DFT results

[HSE06] MnSe (manganese monoselenide) in P-3m1: theoretical bandgap energy = 2.76 eV; vs expt.: MnSe (NaCl type, Fm-3m): band gap = 2.5 eV
[HISS] PdTi7Ge4 in P-3m1: theoretical bandgap energy = 0.00 eV
[B1WC] Pb2SnZnSe4 in Pm: theoretical bandgap energy = 1.15 eV
[r2SCAN+SOC] ScCoC in P42/mmc, spins alternating (110) planes: theoretical bandgap energy = 0.00 eV
[HSE06] In4GaSb5 in R-3m: theoretical bandgap energy = 0.00 eV; vs expt.: Ga0.2In0.8Sb (alloy, F-43m): band gap = 0.23 eV (polycrystal, 300 K, electrical and optical)
[r2SCAN+D3(BJ)] Ca3CuN2O in P4/mmm, +3% uniaxial strain along [001]: theoretical bandgap energy = 0.00 eV
[HSEsol] Ru6Al5Si in Cmmm: theoretical bandgap energy = 0.00 eV
[HSE06] Sr4ZnCdSi4O2S12 in P-4, +2% uniaxial strain along [100]: theoretical bandgap energy = 4.29 eV
[r²SCAN] Zn7Al in Fm-3m: theoretical bandgap energy = 0.00 eV
[LDA] MnPt3 in P4/mmm (remark: not the ground state): theoretical bandgap energy = 0.00 eV
[optB88-vdW] CCl4 (carbon tet) in Cmc21: theoretical bandgap energy = 3.65 eV
[LDA] Tl2TeO4 in I4/mmm: theoretical bandgap energy = 0.77 eV
[HSE06] Y3Sc2InN6 in Pmm2: theoretical bandgap energy = 1.53 eV
[LDA] VTi2S2Se4 in P3m1: theoretical bandgap energy = 0.00 eV
[HSE06] Sn3Br4I2 in P-3m1: theoretical bandgap energy = 2.62 eV
[rVV10] C10H10Br4N2Pt in C2/m, +3% shear strain between [001] and [010]: theoretical bandgap energy = 0.61 eV
[GGA-PBEsol] Fe2PtGa3 in P4/mmm: theoretical bandgap energy = 0.00 eV
[HSE06] Cu2SnAs2 in I-42d: theoretical bandgap energy = 0.00 eV
[HSEsol] AgInTe2 (silver indium ditelluride) in I-42d, -0.5% biaxial strain in the (100) plane: theoretical bandgap energy = 0.87 eV; vs expt.: unstrained AgInTe2 (I-42d): band gap = 0.96 eV
[HSE06] La3RhTe2 in I4/mmm, on the lattice of La3RhSe2: theoretical bandgap energy = 0.00 eV
[HSE06] SrCuMg2F8 in Cmmm: theoretical bandgap energy = 4.56 eV
[HSE06] C3H6CrN2O6 in P21/m, at 2 GPa: theoretical bandgap energy = 2.76 eV
[HSE06] MgZn7S7Se in P3m1, on the lattice of CdZn7S7Se: theoretical bandgap energy = 2.87 eV
[WC+SOC] InMoIr2 in P4/mmm: theoretical bandgap energy = 0.00 eV
[r²SCAN] Mg3ZnTi2Si2O12 in P1, on the lattice of Mg3ZnGe2Si2O12: theoretical bandgap energy = 3.77 eV
[HSE06] YCdAl4 in F-43m: theoretical bandgap energy = 0.00 eV
[HSE12s] hcp aluminium: theoretical bandgap energy = 0.00 eV; vs expt.: Al (phase not stated): band gap = 0 eV (a metal, no gap)
[HSEsol] La4NiO8 in Cmmm, -1% uniaxial strain along [001]: theoretical bandgap energy = 2.03 eV
[optPBE-vdW] Cd5Hg2STe6 in Cm, +2.4% biaxial strain in the (001) plane (remark: doubtful: the gap is so narrow that the bands may be crossed or inverted): theoretical bandgap energy = 0.07 eV
[LDA] NiS2 (nickel disulphide) in P63mc: theoretical bandgap energy = 0.00 eV; vs expt.: NiS2 (Pa-3): band gap = 0.27 eV
[HSE12s] Li2MgSnS4 in I-4: theoretical bandgap energy = 3.77 eV
[HSE06+D3(BJ)] SnPt2S2Se4 in P3m1 (remark: doubtful): theoretical bandgap energy = 0.21 eV